Computed values

Mg3IrO6 (R-3)
functional: derived from displacements and Berry phases for the dielectric response (r2SCAN)
lowest IR-active phonon frequency: 119 cm⁻¹

cubic perovskite rubidium calcium trifluoride
functional: r²SCAN
ρ_calc: 3.45 g/cm^3
E_hull (compound itself excluded from the hull): -8 meV atom⁻¹
cohesive energy per atom: 4.80 eV per atom
measured: density 3.429 g/cm³ (cubic perovskite, 298 K, X-ray density)

BaO3 (P-42_1m, No. 113), carriers: electrons
functional: PBEsol, with HSE06's band energies
electron density-of-states effective mass (HSE06): 1.56 m0

Na3Ba2Cu2 (R-3m, No. 166), spin-orbit: if heavy
functional: r²SCAN
electrical resistivity due to phonon scattering at room temperature along the least resistive direction: 39.75 micro-ohm cm
electrical resistivity anisotropy ratio (max/min): 1.85
phonon-limited resistivity at 77 K from the Ziman formula (r2SCAN, including any spin-orbit correction): 10.63 micro-ohm cm
relative increase in electron-phonon resistivity with temperature at room temperature in r²SCAN (spin-orbit correction included, if any): 0.340 % per K
electron transport relaxation time τ_tr at room temperature (Drude model, r2SCAN, incl. any SOC correction): 12.2 fs
Drude plasma frequency from r2SCAN, SOC-corrected where applicable: 2.92 eV

(1 1 0) Sr2ZnAl7 surface (P-4m2, No. 115)
functional: r²SCAN
surface energy per unit area: 1.00 J/m²

TlNbTeO6 (Ima2)
functional: HSE06
calculated minimum direct band gap: 4.41 eV

(1 1 0) NiCu3 surface (Cmmm, No. 65)
functional: r²SCAN
surface energy per unit area: 1.86 J/m²

Cu3SiS4 (I-42m)
functional: isotropic Eliashberg theory in r2SCAN
T_c (isotropic Migdal–Eliashberg): 0.2 K

(0 0 1) Ca2(O2)F2 surface (C2/m, No. 12)
functional: r²SCAN
ionisation energy: 5.50 eV

karelianite (vanadium trioxide), (11-20) surface
functional: r²SCAN
surface energy per unit area: 1.50 J/m²

kyawthuite (bismuth antimonate) (C2/c, No. 15)
functional: r²SCAN
cell volume per atom: 13.2 Å³/atom
measured: volume 12.86 Å³/atom (293 K, diffraction)

TlGdMo2O8 (Pbcn)
functional: r2SCAN+U
remark: the magnetic order is undecided
highest magnetic moment on any atom: 6.87 μ_B
magnetic polarization J: 0.00 T
energetic preference for ferromagnetism over the lowest-lying alternative ordering: 0.0 meV per magnetic atom

GaAl3P4 (P-43m)
functional: a model fitted to full electron-phonon transport (PBEsol, on bands fitted to HSE06's, with spin-orbit coupling)
p-type PF_max (averaged over directions, model fitted to full electron-phonon matrix elements): 26 μW/(cm K²)

zircon-type scandium orthophosphate
functional: HSE06
calculated minimum direct band gap: 6.99 eV
ρ_calc: 3.69 g/cm^3
E_hull (compound itself excluded from the hull): -117 meV atom⁻¹
measured: density 3.7 g/cm³ (tetragonal)

Sc3Ir4Al (Pmmm, No. 47)
functional: r²SCAN
phonon-limited resistivity at room temperature along the most conductive direction (r2SCAN): 2.92 micro-ohm cm

ZrVSi (P4/nmm, No. 129)
functional: r2SCAN+D4
cell volume per atom: 16.2 Å³/atom
measured: volume 16.41 Å³/atom (diffraction)